Q: What does PBE give for tin disulfide (SnS₂) (I4/m, No. 87) (+1.5% uniaxial strain along [001])?
A: The calculated band gap Eg is 0.20 eV.
Experimentally, unstrained SnS2 (P-3m1) has a band gap of 2.29 eV (300 K, piezoreflectance).

Task: estimate the HSE06@PBE result for an ultrathin sheet of germanium diiodide (GeI₂).
Answer: calculated band gap Eg 2.80 eV

Q: What does HSE06@PBE give for ordered Ga₀.₂₅Al₀.₇₅Sb (P4̄m2, No. 115) (at 4 GPa)?
A: The calculated band gap Eg is 1.48 eV.

Q: What does LAK give for ordered Sn₀.₂₅Ge₀.₇₅S₀.₅Se₀.₅ (Imm2, No. 44)?
A: The calculated band gap Eg is 0.73 eV.

Task: estimate the rev-vdW-DF2 result for MoWO₅ (molybdenum tungsten oxide) (I4mm, No. 107) (at 10 GPa).
Answer: calculated band gap Eg 0.00 eV

Q: What does PBE give for K2Ba3Sr3 (R3m)?
A: The calculated band gap Eg is 0.00 eV.

Q: What does GW (G₀W₀@PBE) give for SbTaO₄ (Cmmm, No. 65)?
A: The calculated band gap Eg is 1.42 eV.
As measured, SbTaO4 (phase not stated) has a band gap of 3.7 eV (powder).

Q: What does r²SCAN give for indium(I) iodide (InI) (Cmcm, No. 63)?
A: The calculated band gap Eg is 1.52 eV.